DFT results

Within r²SCAN, the Co_Pt defect (site 1 of 3) in Sr₂Pt₄Ga₃As (C222, orthorhombic) (1/12 substitution) (remark: doubtful: the cells may differ in a second way, such as a distortion that only some of them made, so their differences needn't come from the stated change) is found to have a lattice constant a of 6.250 Å and a lattice constant b of 6.350 Å.
Ti₂Mo₃ (R3̄m, rhombohedral) was studied in r²SCAN, where its lattice constant a equals 4.429 Å, its lattice constant c equals 13.88 Å, its density equals 8.103 g/cm³, its mean distance to the nearest neighbour equals 2.675 Å and its shortest distance between two atoms equals 2.656 Å.
Within r²SCAN, Co substituting for Fe in FeSb4 (C2) (1 in 6) is found to have a lattice constant a of 6.035 Å, a lattice constant b of 12.22 Å, a lattice constant c of 6.572 Å, a mean distance from the doped site to its 6 nearest neighbours of 2.580 Å and a change in volume per atom of 0.316 %.
K₃HWOS₄ (Pmn2₁, orthorhombic) was studied in HSE, where its lattice constant a equals 9.697 Å, its lattice constant b equals 6.471 Å and its lattice constant c equals 8.242 Å.
Ca₅ZnO₆ (C2/m, monoclinic) was studied in r²SCAN, where its lattice constant a equals 5.769 Å, its lattice constant b equals 10.01 Å and its lattice constant c equals 5.758 Å.
LaYAgCu (F-43m) was studied in r²SCAN, where its lattice constant a equals 7.303 Å, its density equals 6.809 g/cm³, its mean distance to the nearest neighbour equals 3.162 Å and its shortest distance between two atoms equals 3.162 Å.
Within r²SCAN, the Co_Ru defect in ScRuAl₅ (P4/mmm, tetragonal) (1/4 substitution) is found to have a lattice constant a of 4.177 Å, a lattice constant c of 6.697 Å, a mean distance from the doped site to its 8 nearest neighbours of 2.434 Å and a change in volume per atom of -1.432 %.
The W_Mo defect in V₃Mo (Fm3̄m, cubic) (1/8 substitution) was studied in r²SCAN, where its lattice constant a equals 6.041 Å, its mean distance from the doped site to its 8 nearest neighbours equals 2.624 Å and its change in volume per atom equals 0.089 %.
As substituting for Au in Ba2AuS3 (C2/m) (1 in 5) was studied in GGA-PBEsol, where its lattice constant a equals 6.492 Å, its lattice constant b equals 15.50 Å, its lattice constant c equals 4.254 Å, its mean distance from the doped site to its 4 nearest neighbours equals 2.492 Å and its change in volume per atom equals -0.211 %.
Within r²SCAN, the Ge_As defect (next to 3 Pd and 6 Y) in YPdAs (P31m, trigonal) (1/9 substitution) is found to have a lattice constant a of 7.100 Å, a lattice constant c of 3.997 Å, a mean distance from the doped site to its 9 nearest neighbours of 2.823 Å and a change in volume per atom of 0.415 %.
Ag₂V₂TiS₆ (C2/m, monoclinic) was studied in r²SCAN, where its lattice constant a equals 5.787 Å, its lattice constant b equals 10.12 Å, its lattice constant c equals 7.731 Å, its density equals 4.301 g/cm³, its mean distance to the nearest neighbour equals 2.333 Å and its β of the conventional cell equals 108.0 °.
Within r²SCAN, the Bi_Sb defect in Hf₆GaSb₂ (P6̄2m, hexagonal) (1/6 substitution) is found to have a lattice constant a of 7.523 Å, a lattice constant c of 3.899 Å, a mean distance from the doped site to its 9 nearest neighbours of 3.010 Å and a change in volume per atom of 0.655 %.
Within r²SCAN, Cs₂Sr₂PAs (P4mm, tetragonal) is found to have a lattice constant a of 5.423 Å and a lattice constant c of 8.219 Å.
Measurements on Mg2Si (Fm-3m) find a density of 2 g/cm³ (300 K, X-ray). Mg2Si (P4/nmm) was studied in r²SCAN, where its lattice constant a equals 4.157 Å, its lattice constant c equals 6.877 Å, its density equals 2.143 g/cm³, its mean distance to the nearest neighbour equals 2.684 Å and its shortest distance between two atoms equals 2.667 Å.
Within r²SCAN, Nb substituting for Zr (site 1 of 3) in Zr5TiN6 (C2/m) (1 in 15) is found to have a lattice constant a of 5.542 Å, a lattice constant b of 9.595 Å, a lattice constant c of 5.552 Å, a mean distance from the doped site to its 6 nearest neighbours of 2.292 Å and a change in volume per atom of -0.647 %.
In the lab, Pd13Tl9 (P-3m1) shows a = 8.958, c = 5.623 Å (diffraction). Pd₁₃Tl₉ (P3̄m1, trigonal) was studied in r²SCAN, where its lattice constant a equals 9.057 Å and its lattice constant c equals 5.714 Å.